EuBiW2O9 (Pnma) by r2SCAN+rVV10 -> a-axis length 32.206 Å, b lattice parameter 5.638 Å, cell parameter along the c axis 3.977 Å; vs measured: a = 32.295, b = 5.652, c = 3.985 Å (293 K, diffraction, on the paper's own axes)
1:2 ordered perovskite barium magnesium tantalum oxide by DFT-r2SCAN -> a-axis length 5.794 Å, cell parameter along the c axis 7.120 Å; vs measured: a = 5.774, c = 7.095 Å (perovskite, ceramic)
Laves phase Bi2Cs (Fd-3m) by optB86b-vdW -> a-axis length 9.683 Å; vs measured: a = 9.746 Å (C15)
AuBe5-type ZrNi5 (F-43m) by DFT (LDA) -> a-axis length 6.539 Å; vs measured: a = 6.707 Å (AuBe5 type, powder)
trigonal Pd3P2S8 (palladium thiophosphate) (P-3m1) by HSEsol -> a-axis length 6.988 Å, cell parameter along the c axis 7.249 Å; vs measured: a = 6.836, c = 7.239 Å (diffraction)
orthorhombic SnSr2S3F2 (Pnma) by DFT-HSE06 -> a-axis length 5.969 Å, b lattice parameter 18.964 Å, cell parameter along the c axis 5.992 Å; vs measured: a = 5.936, b = 18.842, c = 5.949 Å (diffraction, on the paper's own axes)
Na3Sn2ClF6 (R-3c) by revPBE -> a-axis length 6.011 Å, cell parameter along the c axis 46.589 Å; vs measured: a = 5.741, c = 43.503 Å (296 K, X-ray diffraction)
NiCO3 (R-3c) by DFT-PBEsol -> a-axis length 4.570 Å, cell parameter along the c axis 14.500 Å; vs measured: a = 4.598, c = 14.723 Å (calcite type, 299 K, X-ray diffraction)
tetragonal dimanganese antimonide by rVV10 -> a-axis length 3.953 Å, cell parameter along the c axis 6.369 Å; vs measured: a = 4.08, c = 6.55 Å (C38)
monoclinic InKSe2 (C2/c) by r2SCAN0 -> a-axis length 11.501 Å, b lattice parameter 11.502 Å, cell parameter along the c axis 15.625 Å, beta 99.71 deg
alpha-niobium(IV) oxide (I41/a) by optB86b-vdW -> a-axis length 13.707 Å, cell parameter along the c axis 6.023 Å; vs measured: a = 13.71, c = 5.985 Å (tetragonal, distorted rutile superstructure, X-ray diffraction)
triclinic CuWO4 (P-1) by HSEsol -> a-axis length 4.696 Å, b lattice parameter 4.834 Å, cell parameter along the c axis 5.830 Å, unit-cell parameter α 87.84 deg, beta 81.99 deg, unit cell angle ∠(a, b) 87.02 deg; vs measured: a = 4.709, b = 5.845, c = 4.884 Å (triclinic cuproscheelite, powder x-ray diffraction, on the paper's own axes)
hexagonal TaPbSe2 (P-6m2) by BLYP -> a-axis length 3.571 Å, cell parameter along the c axis 9.697 Å; vs measured: a = 3.44, c = 9.35 Å (diffraction)
BaYb2CuO5 (Pnma) by DFT-HSE06 -> a-axis length 12.036 Å, b lattice parameter 5.601 Å, cell parameter along the c axis 7.087 Å; vs measured: a = 12.065, b = 5.615, c = 7.057 Å (diffraction, on the paper's own axes)
3C-carborundum by rVV10 -> a-axis length 4.394 Å; vs measured: a = 4.35 Å (fcc)
LaV2Al20 (Fd-3m) by revPBE -> a-axis length 14.670 Å; vs measured: a = 14.622 Å (CeCr2Al20-type cubic, powder, 300 K, X-ray diffraction)
Y-211 (Y-211) by HSEsol -> a-axis length 12.033 Å, b lattice parameter 5.599 Å, cell parameter along the c axis 7.072 Å; vs measured: a = 12.188, b = 5.662, c = 7.132 Å (diffraction, on the paper's own axes)
YCu2 (Imma) by HSE06+D3 -> a-axis length 4.371 Å, b lattice parameter 6.607 Å, cell parameter along the c axis 7.031 Å; vs measured: a = 4.308, b = 6.891, c = 7.303 Å (diffraction, on the paper's own axes)
NaInSe2 (R-3m) by SCAN -> a-axis length 3.986 Å, cell parameter along the c axis 20.793 Å; vs measured: a = 3.972, c = 20.89 Å (diffraction)
B2 ScPt (Pm-3m) by MS2 -> a-axis length 3.273 Å; vs measured: a = 3.268 Å (diffraction)
monoclinic Pb2VO8Se2Cl (P21) by HSEsol -> a-axis length 8.332 Å, b lattice parameter 5.242 Å, cell parameter along the c axis 10.697 Å, beta 112.27 deg; vs measured: a = 8.333, b = 5.317, c = 10.71 Å (single crystal, 293 K, single-crystal X-ray diffraction, on the paper's own axes)
CsCl-type TmAu (Pm-3m) by PBE+D3 -> a-axis length 3.507 Å; vs measured: a = 3.52 Å (diffraction)
lacunar spinel V4AlS8 (F-43m) by PBE0 -> a-axis length 9.855 Å; vs measured: a = 9.656 Å (X-ray powder diffraction)
zinc blende boron antimonide by BEEF-vdW -> a-axis length 5.295 Å
cubic Laves phase Co2Nb by BEEF-vdW -> a-axis length 6.757 Å; vs measured: a = 6.75 Å (MgCu2 type (C15))
chrysoberyl (beryllium aluminium oxide) by DFT-r2SCAN -> a-axis length 9.409 Å, b lattice parameter 5.477 Å, cell parameter along the c axis 4.425 Å; vs measured: a = 9.404, b = 5.476, c = 4.427 Å (diffraction, on the paper's own axes)
monoclinic potassium hexafluoroyttrate by DFT (LDA) -> a-axis length 6.127 Å, b lattice parameter 6.409 Å, cell parameter along the c axis 10.447 Å, beta 123.92 deg; vs measured: a = 6.338, b = 6.543 Å (single crystal, single-crystal X-ray diffraction, on the paper's own axes)
orthorhombic Ag4V2O7 (silver pyrovanadate) (Pbca) by revPBE (remark: it relaxed far from the starting structure) -> a-axis length 12.070 Å, b lattice parameter 16.905 Å, cell parameter along the c axis 20.203 Å
orthorhombic Os2Si3 (osmium sesquisilicide) (Pbcn) by r2SCAN+rVV10 -> a-axis length 11.164 Å, b lattice parameter 8.952 Å, cell parameter along the c axis 5.581 Å; vs measured: a = 11.094, b = 8.927, c = 5.551 Å (diffraction, on the paper's own axes)
orthorhombic Sn2Hg3K2S8 (Aea2) by vdW-DF3-opt2 -> a-axis length 19.620 Å, b lattice parameter 9.950 Å, cell parameter along the c axis 8.371 Å; vs measured: a = 19.563, b = 9.853, c = 8.467 Å (single crystal, single-crystal X-ray diffraction, on the paper's own axes)
xenotime yttrium(III) phosphate by vdW-DF2 -> a-axis length 7.013 Å, cell parameter along the c axis 6.165 Å; vs measured: a = 6.89, c = 6.04 Å (xenotime)
monoclinic SnBaS2 (P21/c) by DFT-r2SCAN -> a-axis length 6.123 Å, b lattice parameter 12.345 Å, cell parameter along the c axis 6.314 Å, beta 95.91 deg; vs measured: a = 6.092, b = 12.162, c = 6.246 Å (monoclinic, P21/c setting, powder XRD, on the paper's own axes)